Computed values

DFT-LDA run on YCI in C2/m, No. 12, two-dimensional (2D) nanosheet, layer count 1 (remark: doubtful: it includes the strain energy of another functional's geometry) finished: formation energy = -1.09 eV per atom
r2SCAN meta-GGA run on rhombohedral bismuth iron oxide finished: largest spin moment on one atom = 3.747 μB [expt.: ordered moment 4.11 μB (rhombohedrally distorted perovskite, single crystal, for Fe)]
MEAM (force field) run on elemental manganese in P4132, No. 213 finished: volume = 12.6 Å³ per atom [expt.: Mn (I-43m): volume 12.21 Å³/atom (298 K, diffraction)]
PET-OMat-S (machine-learned potential) run on ordered Ga0.5Al0.5N(11-20) slab in P3m1, No. 156, 6.3 Å slab finished: surface energy = 1.93 J/m²
GGA-PBE run on NaKSe in Pnma, No. 62, Cd_Na center, x_Cd = 12.5% finished: lattice constant a = 8.157 Å, lattice constant b = 4.824 Å, lattice constant c = 8.884 Å, mean distance from the doped site to its 4 nearest neighbours = 2.995 Å, change in volume per atom = 1.123 %
GGA-PBEsol run on MoRe2O9 in Cmmm, No. 65, P_O center (site 4 of 4), sublattice concentration 1/18 finished: density of states within about 0.4 eV of the Fermi level = 0.387 states/eV per atom
SCAN run on Cd2ZnS2Se in Imm2, (010) surface, 18.2 Å film finished: ionization potential = 5.98 eV
GGA-PBEsol run on Pb4Te2SSe in Pmmm, No. 47 (remark: doubtful: the cell and its end members may not have kept one structure) finished: energy of mixing from Pb4S3Se and Pb4Te3Se in the Pmmm structure = 48.89 meV/atom
MACE-MPA-0+D3(BJ) (machine-learned potential) run on SnZrS4 in P2/m, No. 10 finished: formation energy = -1.05 eV per atom
GGA-PBE run on Al4InP2As3(11-20) slab in R3m, No. 160, 4.0 Å slab finished: electron affinity = 3.82 eV
MACE-MPA-0+D3(BJ) (machine-learned potential) run on Si2N2O in Cmc21, S substituting for N, 1 in 12 finished: substitution energy = 3.28 eV
r2SCAN meta-GGA run on Ag2As2S3TeSe2 in Cm, No. 8 finished: hole mass (harmonic mean over directions) = 0.501 m_e
r2SCAN meta-GGA run on ordered Ge0.5Si2.5N4 in I-4, No. 82, Bi_Si center (site 2 of 2), sublattice concentration 1/20 finished: theoretical widest gap near the Fermi level = 2.112 eV, theoretical gap between filled and empty levels = 0.625 eV
DFT-LDA run on kochkarite (Bi4PbTe7), Va_Te^{0} center (site 3 of 4), 36-atom simulation cell finished: theoretical widest gap near the Fermi level = 0.401 eV, theoretical gap between filled and empty levels = 0.401 eV [expt.: undoped Bi4PbTe7 (P-3m1): band gap 0.2 eV]
GGA-PBEsol run on CoFe4(001) slab in C2/c, No. 15, 8.8 Å slab (remark: doubtful) finished: work function = 4.60 eV
GGA-PBE run on TiZrGeSi3(100) slab in C2, No. 5, 4.4 Å slab finished: mean distance to the nearest neighbour = 2.506 Å, distance between the film's outermost nuclei = 2.434 Å, shortest distance between two atoms = 2.428 Å